First-principles data

We ran DFT (LDA) on Ga2 Pt1 Ru1 in Fm-3m and found that its volume is 13.5 Å³/atom.

When MgYAu2Hg2 in P-3m1 is calculated with AM05, the volume is 20.8 Å³/atom.

We ran revPBE0 on Bi1 Ca2 Mg1 N1 in P4/mmm and found that its volume is 21.7 Å³/atom.

We ran PET-MAD-S 1.6 (machine-learned potential) on Li3 Na1 S4 Ti1 in P-43m and found that its volume is 22.9 Å³/atom.

When Au2 Cr1 Ir1 in P4/mmm is calculated with MACE-MPA-0 (machine-learned potential), the volume is 16.1 Å³/atom.

When TiTaAlC in P-6m2 is calculated with DFT (PBEsol), the volume is 13.8 Å³/atom.

When Hg2 In1 K1 Se4 in I222 is calculated with hybrid DFT (HSE06), the volume is 32.5 Å³/atom.

We ran AM05 on SrCaO2 in R-3m (-1.5% biaxial strain in the (11-20) plane) and found that its volume is 15.1 Å³/atom.

We ran DFT (PBEsol) on PbHg4Se5 in I-4m2 and found that its volume is 30.7 Å³/atom.

When Au1 Bi1 Sr1 in P6$_3$/mmc is calculated with MACE-MPA-0+D3(BJ) (machine-learned potential), the volume is 28.6 Å³/atom. In experiments on Au1 Bi1 Sr1 (P63/mmc), the volume is 28.80 Å³/atom (diffraction).

We ran r2SCAN+SOC on C4 Hf1 Mo1 Si2 in P3m1 (-2% (0001) biaxial strain) and found that its volume is 12.0 Å³/atom.

We ran r2SCAN+SOC on Nb3Ru4Mo in P4/mmm and found that its volume is 15.6 Å³/atom.

We ran DFT (LDA) on titanium(II) telluride in Pnma and found that its volume is 20.4 Å³/atom. Experiment gives TiTe (P63/mmc) a volume of 20.34 Å³/atom (diffraction).

When NiRhPt4Al6 in I4/mmm is calculated with rev-vdW-DF2, the volume is 14.2 Å³/atom.

We ran GFN1-xTB (tight binding) on 3R-molybdenum(IV) selenide (uniaxial strain ∥ [11-20]: -2%) (remark: doubtful: it relaxed to a cell whose proportions differ from the given one's by over 8%) and found that its volume is 19.9 Å³/atom.

We ran AM05 on Nb3Rh in Pm-3n and found that its volume is 16.8 Å³/atom. When it is measured, the volume is 16.73 Å³/atom (diffraction).